First-principles data

crystal  system  expt.  method  remark  highest zone-center phonon [cm⁻¹]
beta-SiC  uniaxially strained by +1% along [110]  unstrained SiC (3C (zinc blende), F-43m): highest zone-centre phonon = 797.5 cm⁻¹ (292 K, FTIR reflectance)  PBEsol  without LO-TO splitting  786